According to PBEsol, the gallium aluminum phosphide GaAl₂P₃ in I4̄m2 (remark: doubtful) has an electron effective mass of 0.33 m_e.
According to PBEsol+U, Cd2Mn3O8 in C2/m has a magnetic moment of 0.69 μB/atom.
At the SevenNet-0 (machine-learned potential) level, MgZnO2 in P3m1 (P3m1 order with 12% unlike pairs) shows a formation energy of -2.06 eV/atom.
At the r²SCAN+D3(BJ) level, BiAsSTe2 in R3m shows a formation energy of -0.08 eV/atom.
According to LDA, ordered CdSnS₀.₅Se₁.₅ in R3m has a formation energy of -0.46 eV/atom.
At the SevenNet-0 (machine-learned potential) level, a two-dimensional structure of ordered WSe₁.₅S₀.₅ (biaxially strained in plane by +2%) shows an energy relative to the unstrained cell of 10.38 meV/atom and a mean in-plane stress, positive in tension of 2.563 N/m.
At the r²SCAN level, hexagonal La₂O₃ in P3̄m1 ((0001) in-plane biaxial strain of -0.8%) (remark: doubtful) shows a hole mass (harmonic mean over directions) of 1.636 m_e.
At the r²SCAN+rVV10 level, GeBi₃SbTe₇ in P3m1 shows a formation energy of -0.20 eV/atom.
At the LDA level, TiSi₂C₃ in P3m1 (-2.25% biaxial strain in (0001), no Poisson relaxation) shows a hole mass (harmonic mean over directions) of 0.688 m_e, an energy relative to the unstrained cell of 19.13 meV/atom and a mean in-plane stress, positive in tension of -12.85 GPa.
At the PET-OMat-S (machine-learned potential) level, Ga₂Al₄SbAs₅ in P3m1 (remark: without LO-TO splitting) shows a highest zone-center phonon of 359 cm-1.
At the LAK level, HfGeO₄ in Cmmm shows a volume of 11.0 Å³/atom. When HfGeO4 (I41/a) is measured, the volume is 10.34 Å³/atom (diffraction).
At the MACE-MPA-0 (machine-learned potential) level, the magnesium zinc oxide MgZn₂O₃ in Cm shows an energy relative to the Cmc21 order with 33% unlike pairs of -2.355 meV/atom.
According to PBEsol, ordered BaHf₀.₅Zr₀.₅O₃ in P4/mmm (lattice fixed to that of Pb₂HfZrO₆) has a calculated smallest direct gap of 3.456 eV.
According to PBE, Ti3AlSi in Pm-3m has a lowest optical phonon at the zone centre (negative if imaginary) of -84.12 cm⁻¹.
According to r²SCAN, the rubidium calcium hydride Rb₂CaH₄ in I4/mmm ((110) in-plane biaxial strain of -2%) has a calculated band gap of 3.77 eV.
According to PBE, HfTiN2 in P4/mmm has a formation energy of -1.70 eV/atom.